PdNiCuSn (Pmmm)
functional: LDA
atomic volume: 13.6 A^3/atom

Sn₃In₃Au₄Sb₂ (R3m), under biaxial strain of +1% in the (0001) plane
functional: PET-OMAD-S (machine-learned potential)
atomic volume: 24.6 A^3/atom

Ta₂O₅ (tantala) (C2/m), under biaxial strain of -2.25% in the (010) plane
functional: HSE06
atomic volume: 17.6 A^3/atom
expt.: unstrained Ta2O5 (Pmmm): volume = 12.73 Å³/atom (diffraction)

FeLaMg₂Ba (P4/mmm), under biaxial strain of +1% in the (001) plane
functional: MACE-MPA-0 (machine-learned potential)
atomic volume: 29.7 A^3/atom

Zr₄CoN₅ (I4/m), AFM, alternating (001) planes
functional: r2SCAN
atomic volume: 11.7 A^3/atom

orthorhombic BaSi2 (Pnma)
functional: HSE06
atomic volume: 29.2 A^3/atom
expt.: volume = 29.03 Å³/atom (diffraction)

ZnLiNaS₂ (P3m1), under biaxial strain of -0.75% in the (0001) plane
functional: PET-OMat-S (machine-learned potential)
atomic volume: 18.6 A^3/atom

Pb6S2SeTe3 (Pmmm), -1.5% biaxial strain in the (001) plane
functional: PET-OMat-S (machine-learned potential)
atomic volume: 31.4 A^3/atom

Pt2FeNi (Imm2)
functional: PBEsol
atomic volume: 13.2 A^3/atom

Sn₂PbBaO₆ (Pmm2)
functional: r2SCAN
atomic volume: 14.0 A^3/atom

Nb2W5 (R-3m), -2% biaxial strain in the (11-20) plane
functional: MACE-MPA-0 (machine-learned potential)
atomic volume: 16.3 A^3/atom

SiGe₃ (P3m1), under biaxial strain of +1.5% in the (0001) plane
functional: PET-MAD-S 1.6 (machine-learned potential)
atomic volume: 22.7 A^3/atom

CdIr₇ (Fm3̄m)
functional: r2SCAN
atomic volume: 14.7 A^3/atom

Cu₄PtCo₂ (P1)
functional: MACE-MPA-0 (machine-learned potential)
atomic volume: 12.3 A^3/atom

Al₅Ni₄Ti (P4/mmm)
functional: r2SCAN
atomic volume: 12.6 A^3/atom

antiperovskite Sc3InN (Pm-3m), at 1.5 GPa
functional: HSE06
atomic volume: 17.4 A^3/atom
expt.: Sc3InN (Pm-3m) at ambient pressure: volume = 17.60 Å³/atom (diffraction)

LaNiAl (P-6m2)
functional: rev-vdW-DF2
atomic volume: 21.7 A^3/atom

Mo₂PrSi₂C (P4/mmm), under biaxial strain of -1.5% in the (001) plane
functional: r2SCAN
atomic volume: 15.9 A^3/atom
expt.: unstrained Mo2PrSi2C (P4/mmm): volume = 16.01 Å³/atom (295 K, diffraction)

YbFCl (P4/nmm)
functional: PBEsol
remark: doubtful: two programs disagree under PBEsol
atomic volume: 15.3 A^3/atom

layered perovskite VSr₂O₄, under biaxial strain of -0.5% in the (100) plane
functional: r2SCAN
atomic volume: 13.0 A^3/atom
expt.: unstrained VSr2O4 (I4/mmm): volume = 13.22 Å³/atom (diffraction)

Sr₃SiS (Pm3̄m)
functional: BEEF-vdW
atomic volume: 35.6 A^3/atom

NaTiS₂ (sodium titanium disulfide) (P3̄m1), P = 5 GPa
functional: r2SCAN
atomic volume: 17.0 A^3/atom
expt.: NaTiS2 (R-3m) at ambient pressure: volume = 17.87 Å³/atom (diffraction)

LaTa2Ge2 (I4/mmm)
functional: rMS-RPBEl
atomic volume: 20.5 A^3/atom

PtZr₂HfSe₈ (P2/m)
functional: LDA
atomic volume: 22.7 A^3/atom